We ran r2SCAN+D3(BJ) on H2GaCl5 in P1 and found that its computed VBM–CBM gap is 4.93 eV.
When CoAsO4 in #12 (at 6 GPa) is calculated with optB86b-vdW, the computed VBM–CBM gap is 1.19 eV.
We ran BLYP on Sn2SiGe2 in #8 and found that its density of electronic states g(E) within roughly 0.2 eV on either side of the Fermi level is 0.053 states/eV per atom.
When Ga8N5P3 in P3m1 is calculated with HSE, the volume per atom is 14.4 Å^3/atom.
When Ge2Sn3S7Se3 in P3m1 is calculated with HSE06+D3(BJ), the computed VBM–CBM gap is 0.85 eV.
When Sc2TiN3 in #164 (on the lattice of Sc2HfN3) is calculated with HISS, the computed VBM–CBM gap is 0.00 eV.
When zinc-blende BeSe in F-43m is calculated with HSE06+BSE, the refractive index at λ = 589 nm from the Bethe–Salpeter equation is 2.628.
When gamma′-tetracobalt nitride is calculated with r2SCAN+rVV10, the density of electronic states g(E) within roughly 0.2 eV on either side of the Fermi level is 0.970 states/eV per atom, the spin polarization near E_F is -79.57 % and the maximum atom-resolved spin moment is 2.098 μ_B. As measured, Co4N (Pm-3m) has an ordered moment of 1.48 μB (film, for Co, 300 K, XMCD).
When In2Al2NAs3 in #156 is calculated with LDA, the ΔH_f is -0.26 eV/atom.
When Cs2VMnF6 in #225 is calculated with LAK, the ΔH_f is -3.21 eV/atom.
We ran OFR2 on Li2CdSiSe4 in #82 and found that its volume per atom is 23.7 Å^3/atom.
We ran CAM-B3LYP on GeSi3 in #51 (+1% uniaxial strain along [100]) and found that its computed VBM–CBM gap is 3.65 eV.